antimony selenoiodide [#62] / optB86b-vdW / E_form -0.30 eV/atom [measured: formation enthalpy = -22.3 kcal/mol, or -0.322 eV/atom (vapour pressure measurement)]
barium thorium chloride BaThCl6 [#84] / r²SCAN+rVV10 / total magnetic moment per atom 0.00 μB/atom
Cs4Ag2F11 [P4mm] / r²SCAN (remark: the magnetic order is undecided) / total magnetic moment per atom 0.06 μB/atom
palladium tin fluoride PdSnF8 [#12] / r²SCAN / average volume per atom 13.1 Å³/atom
Bi2BrHoO4 [#123] / HSE06 (remark: 4f levels left out) / calculated direct gap E_g^dir 2.81 eV
LiMnO6P [#84] / r²SCAN+U / total magnetic moment per atom 0.00 μB/atom
potassium lanthanum fluoride [#11] / r²SCANh / calculated VBM–CBM gap 8.67 eV
Ag3BiCl6 [R-3] / r²SCAN+rVV10 / density ρ 4.87 g/cm^3 / energy relative to competing phases 18 meV per atom / cohesive energy (E_coh) 2.87 eV/atom
Li5ReO6 [C2/m] / r²SCAN / density ρ 5.14 g/cm^3 / energy relative to competing phases -115 meV per atom / cohesive energy (E_coh) 4.85 eV/atom
yttrium oxyiodide [#129] / DD-RSH-CAM with spin-orbit coupling / calculated difference between the lowest direct and fundamental band gaps (E_dir − E_g) in DD-RSH-CAM 0.15 eV
(C3N3Cl3)(Cl2)2 [Cm] / r²SCAN+D4 / average volume per atom 20.3 Å³/atom
potassium lithium niobium oxide KLi2NbO4 [#40] / r²SCAN / density ρ 3.08 g/cm^3 / cohesive energy (E_coh) 5.21 eV/atom
inverse spinel iron orthotitanate [#74] / r²SCAN+rVV10 / E_form -2.19 eV/atom [measured: Fe2TiO4 (Fd-3m): formation enthalpy = -1515 kJ/mol (298 K)]
iron phosphate [#63] / r²SCAN+U+rVV10 / average volume per atom 10.7 Å³/atom [measured: FePO4 (P3121): volume = 13.73 Å³/atom (diffraction)]
potassium copper manganese bromide K2CuMnBr6 [#127] / r²SCAN+U+rVV10 / E_form -1.28 eV/atom
Gd4Ag15In5 [R3m] / r²SCAN / average volume per atom 20.5 Å³/atom